{"formula": "C2H2N2S", "sg": "Pnma", "case": "P = 4 GPa", "xc": "rVV10", "remark": "without LO-TO splitting", "highest zone-center phonon frequency [cm-1]": 3401}
{"formula": "AgPd6Pt", "sg": "P4/mmm", "xc": "PET-OMat-S (machine-learned potential)", "remark": "without LO-TO splitting", "highest zone-center phonon frequency [cm-1]": 204}
{"formula": "Sr2SbTaO6", "sg": "R-3", "case": "P = 6 GPa", "xc": "PET-OMAD-S (machine-learned potential)", "remark": "without LO-TO splitting", "highest zone-center phonon frequency [cm-1]": 764}
{"formula": "Mg4LaGa3", "sg": "P4/mmm", "xc": "PET-OMat-S (machine-learned potential)", "remark": "without LO-TO splitting", "highest zone-center phonon frequency [cm-1]": 261}
{"formula": "TiTaFeCo", "sg": "F-43m", "xc": "LDA", "remark": "without LO-TO splitting", "highest zone-center phonon frequency [cm-1]": 257}
{"formula": "Co4Mo3", "sg": "I4/mmm", "xc": "EAM (force field)", "remark": "doubtful: it relaxed to a cell whose proportions differ from the given one's by over 8%; without LO-TO splitting", "highest zone-center phonon frequency [cm-1]": 248}
{"formula": "Pt3Co", "sg": "I4/mmm", "xc": "PBEsol", "remark": "without LO-TO splitting", "highest zone-center phonon frequency [cm-1]": 204}
{"formula": "Fe2MnTi", "sg": "P4/mmm", "xc": "MACE-MPA-0 (machine-learned potential)", "remark": "without LO-TO splitting", "highest zone-center phonon frequency [cm-1]": 242}
{"formula": "Mo2IrCu2Pt3", "sg": "Pmm2", "xc": "PET-OMat-S (machine-learned potential)", "remark": "without LO-TO splitting", "highest zone-center phonon frequency [cm-1]": 226}
{"formula": "Bi2ScHf3As2", "sg": "P3m1", "xc": "PBEsol", "remark": "without LO-TO splitting", "highest zone-center phonon frequency [cm-1]": 256}
{"formula": "BaPbAs", "sg": "P21/m", "xc": "PET-MAD-S 1.6 (machine-learned potential)", "remark": "without LO-TO splitting", "highest zone-center phonon frequency [cm-1]": 210}
{"formula": "In2B2PAs3", "sg": "Cm", "xc": "PET-OMAD-S (machine-learned potential)", "remark": "without LO-TO splitting", "highest zone-center phonon frequency [cm-1]": 604}
{"formula": "C8H7BrO2Ru", "sg": "P-1", "case": "P = 6 GPa", "xc": "rVV10", "remark": "doubtful: the cell isn't fully relaxed; without LO-TO splitting", "highest zone-center phonon frequency [cm-1]": 3273}
{"formula": "AlTaNi2", "sg": "P4/mmm", "xc": "PBEsol", "remark": "without LO-TO splitting", "highest zone-center phonon frequency [cm-1]": 322}
{"formula": "beta-diiron trioxide", "xc": "SevenNet-0 (machine-learned potential)", "remark": "without LO-TO splitting", "highest zone-center phonon frequency [cm-1]": 519, "experimental value": "highest zone-centre phonon 635 cm⁻¹ (powder, Raman)"}
{"formula": "CuPt4CoRu2", "sg": "P4/mmm", "xc": "rVV10", "remark": "without LO-TO splitting", "highest zone-center phonon frequency [cm-1]": 219}
{"formula": "SrNi2In2", "sg": "C2/m", "xc": "PET-OMat-S (machine-learned potential)", "remark": "without LO-TO splitting", "highest zone-center phonon frequency [cm-1]": 216}
{"formula": "Ir5Si3", "sg": "Cmmm", "xc": "PET-OMat-S (machine-learned potential)", "remark": "without LO-TO splitting", "highest zone-center phonon frequency [cm-1]": 446}
{"formula": "MgCu2-type Ni2Y", "xc": "r²SCAN", "remark": "without LO-TO splitting", "highest zone-center phonon frequency [cm-1]": 252}
{"formula": "C6H13ClN2", "sg": "Cmc21", "case": "P = 3 GPa", "xc": "r2SCAN+D3(BJ)", "remark": "without LO-TO splitting", "highest zone-center phonon frequency [cm-1]": 3211}
{"formula": "NiAl3", "sg": "Pmmm", "case": "+1.6% biaxial strain in the (001) plane, other dimensions held", "xc": "r²SCAN", "remark": "without LO-TO splitting", "highest zone-center phonon frequency [cm-1]": 393}
{"formula": "LiRbSe", "sg": "P4/nmm", "case": "-1.2% axial strain in the [100] direction", "xc": "PBEsol", "remark": "without LO-TO splitting", "highest zone-center phonon frequency [cm-1]": 359}
{"formula": "MgPtAu6", "sg": "I4/mmm", "xc": "EAM (force field)", "remark": "without LO-TO splitting", "highest zone-center phonon frequency [cm-1]": 331}
{"formula": "Sr4Li4AsPBi2", "sg": "P-6m2", "xc": "PET-MAD-S 1.6 (machine-learned potential)", "remark": "without LO-TO splitting", "highest zone-center phonon frequency [cm-1]": 408}
{"formula": "TiZrS2Se2", "sg": "P-3m1", "xc": "rVV10", "remark": "without LO-TO splitting", "highest zone-center phonon frequency [cm-1]": 311}
{"formula": "PtCo3Fe", "sg": "P21/m", "xc": "PBEsol", "remark": "without LO-TO splitting", "highest zone-center phonon frequency [cm-1]": 271}
{"formula": "Ti2Ni4SnGa", "sg": "P4/mmm", "xc": "PBEsol", "remark": "without LO-TO splitting", "highest zone-center phonon frequency [cm-1]": 271}
{"formula": "Fe4CrV3Ta4", "sg": "P2/m", "xc": "PET-OMat-S (machine-learned potential)", "remark": "without LO-TO splitting", "highest zone-center phonon frequency [cm-1]": 369}
{"formula": "Ni2CrCa5O8", "sg": "P4/mmm", "xc": "SevenNet-0 (machine-learned potential)", "remark": "without LO-TO splitting", "highest zone-center phonon frequency [cm-1]": 535}
{"formula": "Ba2PdHg3Ga4", "sg": "P-4m2", "xc": "PBEsol", "remark": "without LO-TO splitting", "highest zone-center phonon frequency [cm-1]": 187}
{"formula": "Ta2Li2Se3S", "sg": "P3m1", "xc": "r²SCAN", "remark": "without LO-TO splitting", "highest zone-center phonon frequency [cm-1]": 425}
{"formula": "FeK2O2F4", "sg": "C2/m", "xc": "MACE-MPA-0 (machine-learned potential)", "remark": "doubtful: it relaxed to a cell whose proportions differ from the given one's by over 8%; without LO-TO splitting", "highest zone-center phonon frequency [cm-1]": 450}